Calculated properties

r2SCAN+D3(BJ) run on trigonal SnSSe (P3m1) finished: volume = 25 Å³ per atom
AM05 run on Al2GaB2P5 (Cm) finished: volume = 16 Å³ per atom
DFT (PBEsol) run on In5Al2As4P3 (R3m) finished: volume = 25 Å³ per atom
HISS run on body-centered cubic Na, under biaxial strain of -0.75% in the (111) plane (remark: doubtful: the k-mesh, or the interpolation on it, may be too coarse) finished: volume = 38 Å³ per atom [experiment: unstrained Na (Im-3m): volume = 37.71 Å³/atom (5 K, diffraction)]
MACE-MPA-0 (machine-learned potential) run on TiAgB (Cmcm), -2.4% biaxial strain in the (100) plane finished: volume = 13 Å³ per atom
PET-OMat-S (machine-learned potential) run on trigonal Zr₃NbAl₂C₂ (P3m1) finished: volume = 17 Å³ per atom
DFT (PBEsol) run on hexagonal Ca₂NI (P6₃/mmc), external pressure of 1 GPa finished: volume = 22 Å³ per atom
DFT (PBEsol) run on rhombohedral RbLi₂Bi (R3̄m) finished: volume = 31 Å³ per atom
DFT (PBEsol) run on trigonal CaScCu₂Ge₂ (P3̄m1) finished: volume = 18 Å³ per atom
vdW-DF-C09 run on triclinic Cs₃ZnF₆ (P1̄) finished: volume = 20 Å³ per atom
DFT (r2SCAN) run on tetragonal ordered ZrNbSi₀.₂₅Ge₀.₇₅ (I4mm) finished: volume = 19 Å³ per atom
DFT (PBEsol) run on monoclinic Sr₂TlTaO₆ (C2/m) finished: volume = 14 Å³ per atom
rVV10 run on trigonal HfSnPt₃Se₁₀ (P3m1), external pressure of 1.5 GPa finished: volume = 23 Å³ per atom
hybrid DFT (HSE06) run on rhombohedral Na₂PbSnCl₆ (R3) finished: volume = 30 Å³ per atom
B1WC run on orthorhombic ordered Sn₀.₂₅Si₀.₇₅ (Pmmn), under biaxial strain of -0.75% in the (010) plane finished: volume = 23 Å³ per atom
PET-OMAD-S (machine-learned potential) run on monoclinic NaTlCdSe₂ (C2/m) finished: volume = 27 Å³ per atom